Calculated properties

Hf4SiC2P (space group P-6m2) / PET-OMAD-S (machine-learned potential) / bulk elastic modulus: 172 GPa
Fe4Al3 (space group I4/mmm), +1.5% uniaxial strain along [001] / PBEsol / average volume per atom: 12.2 Å³/atom
TiVGe (space group I4/mmm) / HSE12+SOC / calculated band-gap energy: 0.00 eV
Ag2HgSiSe4 (space group Pmn21) / r²SCAN / calculated density: 6.115 g/cm^3 / ⟨dNN⟩: 2.414 Å / lattice parameter a: 8.098 Å / b-axis lattice constant: 7.336 Å / cell parameter along the c axis: 6.951 Å / average Se-site bond length (first coordination sphere): 2.291 Å
HfSn2S4Se2 (space group Cm), +2.4% biaxial strain in the (001) plane / rVV10 / min. optical phonon freq. at Γ (imag. as negative): 42.64 cm-1
MgTiPtCu (space group F-43m), on the lattice of MgTiPtPd / PBEsol / bulk resistivity at room temperature: 47.4 μΩ·cm
Mg4PdAg (space group P4/mmm) / HSE06 / N(E) within ~0.2 eV of EF: 0.307 states/eV per atom
Pt2B (space group Pnnm) / r²SCAN / average volume per atom: 13.1 Å³/atom
ScTiAg4Al2 (space group P4/mmm) / PBEsol / bulk elastic modulus: 119 GPa
MgZnO2 (space group P4/nmm), +3% uniaxial strain along [100] / HSE06 / calculated band-gap energy: 3.83 eV [experiment: Mg0.5Zn0.5O (alloy): band gap 4.5 eV (film, metastable solid solution)]
ordered Si0.125Ge0.875 (space group P-4m2) / rMS-RPBEl / formation energy per atom: 0.01 eV/atom
MnFe2Al3 (space group P4/mmm), at 12 GPa / PET-OMat-S (machine-learned potential) / min. optical phonon freq. at Γ (imag. as negative): 183.8 cm-1
CaZn2SeO6 (space group R3) / PBEsol / average volume per atom: 11.0 Å³/atom
AlBN2 (space group P-4m2), +1.5% biaxial strain in the (110) plane / PBEsol (remark: doubtful: two programs disagree under PBEsol) / c-axis κ_lat at 300 K: 89.52 W m⁻¹ K⁻¹
BiSbO3 (space group Pna21) / PBE0-1/3 / calculated lowest direct bandgap: 4.689 eV
Sn2TiSe4Te2 (space group C2/m) / LDA / average volume per atom: 25.3 Å³/atom
YCuSnSe3 (space group Ama2) / r²SCAN / calculated band-gap energy: 1.50 eV
Cu3Al (space group R-3m) / PBEsol / basal-plane ρe-ph at 300 K: 5.040 μΩ·cm / 300 K lattice-scattering resistivity along c: 4.158 μΩ·cm / total EPC strength λ: 0.217 / electron MFP at 300 K: 21.59 nm
HP-Bi2O3 (space group P31c), +0.8% biaxial strain in the (10-10) plane / r2SCANh+SOC / calculated band-gap energy: 2.71 eV [experiment: unstrained Bi2O3 (α, monoclinic, P21/c): band gap 2.8 eV]
ordered In0.2Al0.8Sb (space group R3m) / PET-OMat-S (machine-learned potential) / bulk elastic modulus: 45 GPa
ordered Sn0.5Ge0.5 (space group P3m1) / PBEsol / lattice parameter a: 4.310 Å / cell parameter along the c axis: 14.20 Å / calculated density: 5.563 g/cm^3 / ⟨dNN⟩: 2.602 Å
BaHgSbH (space group P4/nmm) / HSE06 / N(E) within ~0.2 eV of EF: 0.136 states/eV per atom / C11: 75.36 GPa / C12: 23.08 GPa / C13: 25.36 GPa / C33: 36.01 GPa / C44: -13.35 GPa
AuSn (space group Fddd) / MS1 / average volume per atom: 21.8 Å³/atom [experiment: AuSn (P63/mmc): volume 22.35 Å³/atom (diffraction)]
Ag4AuSn (space group C2) / PBEsol / formation energy per atom: -0.06 eV/atom
BeZnS2 (space group P-4m2) / WC / calculated lowest direct bandgap: 3.085 eV
Lu3Pd6AgAu2 (space group C2/m) / PBEsol / average volume per atom: 16.8 Å³/atom
RuCuZn2 (space group Fm-3m) / PET-MAD-S 1.6 (machine-learned potential) / modulus of rigidity (Hill average): 55.06 GPa / E_Hill: 148.2 GPa / C11: 191.5 GPa / C12: 144.8 GPa / C44: 96.55 GPa / isotropic Poisson ratio (VRH): 0.346
InGaSSe2 (space group Cc), -1.5% biaxial strain in the (010) plane / r2SCAN+D3(BJ) / min. optical phonon freq. at Γ (imag. as negative): 50.25 cm-1 / mean high-frequency relative permittivity: 6.568 / static refractive index n(0) averaged over directions: 2.563
Mg2BeSe3 (space group Cc) / PBEsol / hole effective mass (harmonic mean over directions): 0.502 mₑ / modulus of rigidity (Hill average): 22.21 GPa / E_Hill: 58.84 GPa / isotropic Poisson ratio (VRH): 0.325 / aggregate compressional wave velocity VP: 4.877 km/s
Rb2CaSnO4 (space group P2/m) / PBEsol / me*: 0.31 mₑ
LuC3O6H3 (space group R3m) / PBEsol / average volume per atom: 9.0 Å³/atom
Lu2NSeF (space group C2/m) / PBEsol / ε(0): 17.7